Compound  Space group  System  Method  Remark  Result  experiment
monoclinic LaYO3 (lanthanum yttrium oxide)  C2/m  -  PBEsol  doubtful  electron effective mass m* 1.31 mₑ  -
Bi2 Sc2 Se1 Te5  -  two-dimensional (2D) nanosheet  PBEsol  doubtful  VBM depth below vacuum 5.28 eV  -
monoclinic Lu1 O7 Sc1 Ti2  C2/m  -  PBE  doubtful: it includes the strain energy of another functional's geometry  energy difference ΔE with respect to the C2 ordered configuration -1.988 meV per atom  -
rhombohedral Bi1 Li2 O6 Sb1  R3  +1.6% biaxial strain in the (0001) plane  PBE0@PBE  -  calculated bandgap 3.72 eV  -
W2SeTe3  P3m1  +2.4% uniaxial strain along [11-20], other dimensions held  PBE0  -  calculated bandgap 1.72 eV  -
KNaH2S2  Pm  -1.5% biaxial strain in the (001) plane  PBE  -  calculated bandgap 2.90 eV  -
cubic C1 Ta4  Pm-3m  -  PBE  -  crystal density 15.06 g/cm^3; mean nearest-neighbour (NN) spacing 2.344 Å; lattice constant a 4.329 Å; mean distance between the Ta site and its first-shell neighbors 2.762 Å  -
monoclinic Cd2 S3 Se1 Zn2  Pm  -  PBE  -  electron effective mass m* 0.12 mₑ  -
orthorhombic Ge2 Ni1 Pt1  Pmc2_1  -  PET-OMat-S (machine-learned potential)  -  volume per atom 15.2 A^3/atom  -
Au8WSSe6  P3m1  on the lattice of In8WSSe6  LDA  -  DOS within ~0.4 eV of E_F 0.792 states/eV per atom  -
hexagonal Re1 Se4 W1  P-6m2  at 2 GPa  optB88-vdW  -  DOS within ~0.2 eV of E_F 0.549 states/eV per atom  -
trigonal SiC (silicon carbide)  P3m1  -  GFN1-xTB (tight binding)  -  incompressibility 201 GPa  SiC (phase not stated): bulk modulus 224 GPa
trigonal Cd1 O2 Zn1  P3m1  -  HSEsol  -  calculated lowest direct bandgap 1.374 eV  -
Sn2WSiO8  R3m  at 0.5 GPa  HSEsol  -  calculated lowest direct bandgap 3.417 eV  -
NiFe  R-3m  -  WC  doubtful: it includes the strain energy of another functional's geometry  formation enthalpy 0.02 eV/atom  -
CdZnW2O8  P2  +1.5% uniaxial strain along [010]  PET-OMat-S (machine-learned potential)  -  volume per atom 12.5 A^3/atom  -
ZnS  P63mc  -0.8% biaxial strain in the (0001) plane  r2SCAN  -  lattice constant a 3.779 Å; c-axis length 50.02 Å; crystal density 4.185 g/cm^3; mean nearest-neighbour (NN) spacing 2.323 Å; minimum first-shell distance around Zn 2.323 Å; distance from Zn to its farthest first-shell neighbor 2.332 Å  unstrained ZnS (16-layer polytype, P63mc): a = 3.82, c = 50.08 Å (diffraction); unstrained ZnS (wurtzite, P63mc): density 4.1 g/cm³ (300 K)
orthorhombic La1 N1 O2 Ti1  Pmma  -  r2SCAN  -  calculated bandgap 1.08 eV  -
trigonal Se5 Te1 Zr3  P3m1  -  r2SCAN+D3(BJ)  -  crystal density 5.569 g/cm^3; mean nearest-neighbour (NN) spacing 2.712 Å; lattice constant a 3.814 Å; average Zr-site bond length (6 nearest neighbors) 2.725 Å  -
hexagonal MoC (molybdenum monocarbide)  P6_3/mmc  -  PBEsol  -  crystal density 8.976 g/cm^3; mean nearest-neighbour (NN) spacing 2.160 Å; lattice constant a 2.927 Å; c-axis length 5.384 Å; average C-site bond length (6 nearest neighbors) 2.160 Å  MoC (hexagonal): density 8.8 g/cm³ (theoretical (fully dense), approximate)
wurtzite aluminum nitride  P6_3mc  -  r2SCAN  -  elastic constant C33 387.9 GPa; elastic constant C44 124.4 GPa; polycrystalline Poisson's ratio ν (Hill average) 0.239; hardness (Vickers, empirical estimate) 20.24 GPa; polycrystalline longitudinal sound velocity 10.92 km/s; polycrystalline transverse sound velocity 6.395 km/s  C33 395 GPa (wurtzite), C44 125 GPa (wurtzite, 298 K), Poisson's ratio 0.25 (ceramic, hot-pressed), Knoop hardness 1200 kgf/mm², or 11.77 GPa (ceramic, 100 g load), longitudinal speed of sound 10400 m/s (single crystal, thickness extensional mode), transverse speed of sound 6.27 km/s (ceramic, density 3.23 g/cm3)
cubic InF3 (indium fluoride)  Pm-3m  -1% biaxial strain in the (110) plane  MACE-MPA-0+D3(BJ) (machine-learned potential)  -  lowest zone-centre optic mode frequency (negative when imaginary) 100.3 1/cm  -
tetragonal Cu1 F1 Ge1 P1  P4/mmm  -  LDA (VWN)  -  DOS within ~0.2 eV of E_F 0.173 states/eV per atom; ⟨v_F⟩ 10.90 10⁵ m/s  -
SbSI  Pnma  +2.25% uniaxial strain along [001], other dimensions held  PBE+D3(BJ)  -  mean nearest-neighbour (NN) spacing 2.714 Å; minimum first-shell distance around Sb 2.507 Å; distance from Sb to its farthest first-shell neighbor 2.690 Å  -